First-principles data

[HSE06@PBE] NbO5Ta (P2/m): calculated smallest direct gap = 4.577 eV
[DFT-PBEsol] Co (Fm-3m): density of states at the Fermi level = 1.162 states/eV per atom, mean Fermi velocity = 3.837 10⁵ m/s, spin polarisation near the Fermi level = -74.48 %, largest spin moment on one atom = 1.690 μB; vs lab value: Co (cubic close-packed (fcc), nanocrystalline, Fm-3m): ordered moment = 1.8 μB (film, 21.6 nm, for Co, 300 K, SQUID magnetometry)
[WC] CoFe6Ni2Pd (P4mm): net magnetic moment = 1.9 μB/atom
[AM05] Co2Ge2La (I4/mmm): density of states within about 0.2 eV of the Fermi level = 0.881 states/eV per atom
[PET-MAD-S 1.6 (machine-learned potential)] 6H-CSi (P63mc), uniaxially strained by +1% along [11-20]: volume = 10 Å³/atom; vs lab value: unstrained CSi (6-layer polytype, P63mc): volume = 10.36 Å³/atom (diffraction)
[PET-OMat-S (machine-learned potential)] Co6MoNb (P-6m2): lowest optical phonon at the zone centre (negative if imaginary) = 122.9 cm⁻¹
[rev-vdW-DF2] WMoO6 (P21/m), -1.5% biaxial strain in the (001) plane: lattice constant a = 3.783 Å, lattice constant b = 3.682 Å, lattice constant c = 14.57 Å, density = 6.151 g/cm³, mean distance to the nearest neighbour = 1.785 Å, shortest distance from O to its first shell of neighbours = 1.682 Å
[DFT-PBE] rocksalt NY: volume = 15 Å³/atom; vs lab value: volume = 14.50 Å³/atom (diffraction)